First-principles data

Formula  Case  Method  Average volume per atom [A^3/atom]  observed
zinc-blende HgS  (001) biaxial strain, ε = +1.5%  PBEsol  25.7  unstrained HgS (F-43m): volume = 25.05 Å³/atom (diffraction)